crystal & symmetry & case & theory & result & measured \\
\hline
ordered In₀.₅Al₀.₅Sb & R3m, rhombohedral & under 8 GPa pressure & PBEsol & lattice constant a 4.295 angstrom; unit-cell parameter c 21.06 angstrom; crystal density 5.705 g/cm3; average nearest-neighbour interatomic distance 2.595 angstrom & - \\
Mn₂OS & P2₁/m, monoclinic & ε_biax = -0.8% in the (100) plane & PBEsol & lattice constant a 5.689 angstrom; b 3.233 angstrom; unit-cell parameter c 6.248 angstrom; crystal density 5.022 g/cm3; average nearest-neighbour interatomic distance 2.160 angstrom; minimum first-shell distance around O 2.049 angstrom & - \\
In₄Al₂N₅P & Cm, monoclinic & ε_biax = +2.4% in the (001) plane & PBEsol & lattice constant a 18.75 angstrom; b 3.493 angstrom; unit-cell parameter c 5.681 angstrom; crystal density 5.487 g/cm3; average nearest-neighbour interatomic distance 2.090 angstrom; minimum first-shell distance around In 2.129 angstrom & - \\
LaYCuS₄ & I4mm, tetragonal & under 20 GPa pressure & PBEsol & lattice constant a 3.972 angstrom; unit-cell parameter c 14.88 angstrom; crystal density 5.939 g/cm3; average nearest-neighbour interatomic distance 2.386 angstrom; minimum first-shell distance around Cu 2.156 angstrom; maximum distance from Cu to its first-shell neighbors 2.169 angstrom & - \\
diplatinum silicide & I4/mmm, tetragonal & - & PBE & lattice constant a 3.965 angstrom; unit-cell parameter c 6.010 angstrom; crystal density 14.70 g/cm3; average nearest-neighbour interatomic distance 2.488 angstrom; minimum first-shell distance around Pt 2.488 angstrom; maximum distance from Pt to its first-shell neighbors 3.005 angstrom & a = 3.933, c = 5.91 Å (tetragonal), density 16.268 g/cm³ (X-ray) \\
titanium monoboride & Pnma, orthorhombic & ε_biax = +2% in the (001) plane & PBEsol & lattice constant a 6.182 angstrom; b 3.095 angstrom; unit-cell parameter c 4.494 angstrom; crystal density 4.533 g/cm3; average nearest-neighbour interatomic distance 2.089 angstrom; minimum first-shell distance around Ti 2.346 angstrom & TiB (Pnma): a = 6.14, c = 4.57 Å (polycrystal, Debye-Scherrer X-ray powder diffraction, on the paper's own axes); unstrained TiB (orthorhombic, Pnma): density 4.56 g/cm³ (theoretical (X-ray) density) \\
antiperovskite Sc₃InN & Pm-3m, cubic & - & PBE & lattice constant a 4.471 angstrom; crystal density 4.901 g/cm3; average nearest-neighbour interatomic distance 2.420 angstrom; minimum first-shell distance around Sc 2.235 angstrom; maximum distance from Sc to its first-shell neighbors 2.235 angstrom & a = 4.448 Å (cubic) \\
MgInAlO₄ & R3m, rhombohedral & +1% uniaxial strain parallel to [0001] & PBEsol & lattice constant a 3.275 angstrom; unit-cell parameter c 25.42 angstrom; crystal density 4.853 g/cm3; average nearest-neighbour interatomic distance 1.950 angstrom; minimum first-shell distance around O 1.871 angstrom; maximum distance from O to its first-shell neighbors 2.183 angstrom & - \\
La2FeAlO6 & R-3 & -3% uniaxial strain along [0001] & PBEsol & lattice constant a 5.412 angstrom; unit-cell parameter c 12.61 angstrom; crystal density 7.114 g/cm3; average nearest-neighbour interatomic distance 2.003 angstrom; minimum first-shell distance around O 1.884 angstrom; maximum distance from O to its first-shell neighbors 1.912 angstrom & - \\
ordered Al₀.₇₅In₀.₂₅ & I4/mmm, tetragonal & ε_biax = +1% in the (001) plane & PBEsol & lattice constant a 4.273 angstrom & - \\
TiCo₆Ge₆ & P6/mmm, hexagonal & ε_biax = -2.4% in the (11-20) plane & PBEsol & lattice constant a 4.895 angstrom; unit-cell parameter c 7.459 angstrom; crystal density 8.803 g/cm3; average nearest-neighbour interatomic distance 2.371 angstrom; minimum first-shell distance around Ti 2.494 angstrom; maximum distance from Ti to its first-shell neighbors 3.134 angstrom & - \\
SnSi₅C₆ & C2, monoclinic & ε_biax = +0.8% in the (100) plane & r2SCAN & lattice constant a 9.960 angstrom; b 4.504 angstrom; unit-cell parameter c 6.369 angstrom; crystal density 4.060 g/cm3; average nearest-neighbour interatomic distance 1.910 angstrom; minimum first-shell distance around C 1.884 angstrom & - \\
CGeSi₄ & Imm2, orthorhombic & +3% uniaxial strain parallel to [100] & PBEsol & lattice constant a 3.694 angstrom; b 3.566 angstrom; unit-cell parameter c 15.37 angstrom; crystal density 3.231 g/cm3; average nearest-neighbour interatomic distance 2.176 angstrom; minimum first-shell distance around Ge 2.331 angstrom & - \\
HfMoN₂ & P-6m2, hexagonal & - & PBEsol & lattice constant a 2.928 angstrom; unit-cell parameter c 5.766 angstrom; crystal density 11.73 g/cm3; average nearest-neighbour interatomic distance 2.189 angstrom & - \\
HfZrTi₂O₈ & C222, orthorhombic & ε_biax = -0.75% in the (001) plane & PBEsol & lattice constant a 5.450 angstrom; b 10.01 angstrom; unit-cell parameter c 5.540 angstrom; crystal density 5.422 g/cm3; average nearest-neighbour interatomic distance 1.975 angstrom; minimum first-shell distance around Ti 1.960 angstrom & - \\
SrCaMnF₆ & Aea2, orthorhombic & - & PBE+U & lattice constant a 5.622 angstrom; b 5.618 angstrom; unit-cell parameter c 16.66 angstrom & - \\